crystal; symmetry; case; expt.; theory; remark; result
trigonal elemental selenium; -; -; volume = 26.10 Å³/atom (diffraction); r²SCAN; -; atomic volume 29 A^3/atom
trigonal V2W2SSe7; #156; same cell size and shape as Nb2W2SSe7; -; GGA-PBE; -; net magnetization 0.1 μB/atom
MoSSe; P-3m1; -; MoSSe (P3m1): highest zone-centre phonon = 442 cm⁻¹ (film, 1 layer, 10 K, Raman); DFT-LDA; without LO-TO splitting; top zone-centre optical mode 446 cm-1
trigonal Ga6Al2P7As; #156; (0001) biaxial strain, ε = +0.75%; -; HSE06@PBE; -; calculated band gap 2.0 eV
wurtzite zinc monosulfide; #186; under uniaxial strain of -2.4% in the [11-20] direction; unstrained ZnS (P63mc): volume = 19.81 Å³/atom (diffraction); PBEsol+D3(BJ); -; atomic volume 19 A^3/atom
MoCo2Al; P4/mmm; -; -; BLYP; doubtful: it includes the strain energy of another functional's geometry; formation energy -0.3 eV/atom
tetragonal WTeO6; #123; -; -; GGA-PBEsol; -; formation energy -1.5 eV/atom
rhombohedral LiMnF3; #148; -; -; B3LYP; -; net magnetization 0.0 μB/atom
hexagonal ScY; #187; same cell size and shape as DyY; -; DFT-LDA; -; "electronic DOS in a window of about ±0.2 eV centered on the Fermi energy 2.116 states/eV per atom; mean magnitude of the group velocity on the Fermi surface 2.285 10⁵ m/s"
trigonal Hg3SeTe2; #156; -; -; GGA-PBEsol; -; "mass density 7.928 g cm⁻³; average distance from each atom to its closest neighbor 2.740 Å; lattice parameter a 4.523 Å; lattice constant c 11.06 Å; average of the 4 shortest interatomic distances from the Hg site 2.770 Å"
thiospinel CuV2S4; -; under 3 GPa pressure; -; vdW-DF-cx; doubtful: the run may have ended in a false, metastable or unconverged electronic or spin state; "electronic DOS in a window of about ±0.4 eV centered on the Fermi energy 0.861 states/eV per atom; DOS spin polarization near EF 46.79 %; maximum site-projected spin moment 1.078 μ_B"
TiVO4; -; sheet, -1.5% uniaxial strain in its plane, at right angles to a shortest lattice vector; -; GGA-PBE; -; "electronic DOS in a window of about ±0.2 eV centered on the Fermi energy 0.637 states/eV per atom; DOS spin polarization near EF 100 %; maximum site-projected spin moment 0.959 μ_B; energy relative to the unstrained structure 2.608 meV per atom; σ2D (uniaxial, tensile positive) -1.866 N/m"
Li3Ag2F5; Immm; +1.6% biaxial strain in the (001) plane, other dimensions held; -; GGA-PBEsol; -; "hole conductivity effective mass (directional harmonic mean) 2.331 m0; energy relative to the unstrained structure 2.362 meV per atom; average of the two in-plane principal stresses (tension taken as positive) 2.169 GPa"
rhombohedral Sc2InAlO6; #146; (0001) biaxial strain, ε = -2%; -; r²SCAN; -; atomic volume 11 A^3/atom
tetragonal TlNaSn2I6; #123; -; -; PET-MAD-S 1.6 (machine-learned potential); -; wavenumber of the lowest-lying optical phonon at the Brillouin zone centre (negative if imaginary) -87.28 cm-1
tetragonal SrLaInO4; #107; -; -; PW91; -; calculated minimum direct energy gap 3.738 eV
rhombohedral LaLuCO; #160; under uniaxial strain of +3% in the [0001] direction; -; SevenNet-0 (machine-learned potential); -; wavenumber of the lowest-lying optical phonon at the Brillouin zone centre (negative if imaginary) 76.00 cm-1
orthorhombic TiMo2TaS8; #25; -; -; LDA+U; -; calculated band gap 0.0 eV
Li; Im-3m; started as I-43d; density = 0.53 g/cm³ (bcc, 293 K), a = 3.491 Å (bcc, 0 K); GGA-PBEsol; -; "mass density 0.572 g cm⁻³; average distance from each atom to its closest neighbor 2.969 Å; lattice parameter a 3.428 Å; shortest Li–X distance (X any atom) 2.969 Å"
orthorhombic GeSi5C2; #25; (001) biaxial strain, ε = +0.5%; -; GFN1-xTB (tight binding); -; "energy relative to the unstrained structure 0.516 meV per atom; average of the two in-plane principal stresses (tension taken as positive) 1.048 GPa"
monoclinic CdAlS2Cl; #10; -; -; GGA-PBE; -; conduction-band effective mass 0.26 m0
trigonal CdHgTe2; #156; under uniaxial strain of -3% in the [11-20] direction; -; r²SCAN; without LO-TO splitting; top zone-centre optical mode 143 cm-1
monoclinic Sc2CoIrO6; #12; -; -; GGA-PBE; -; calculated band gap 0.4 eV
tetragonal RbAgO; #139; (100) biaxial strain, ε = -0.5%; -; GGA-PBEsol; doubtful; hole conductivity effective mass (directional harmonic mean) 3.593 m0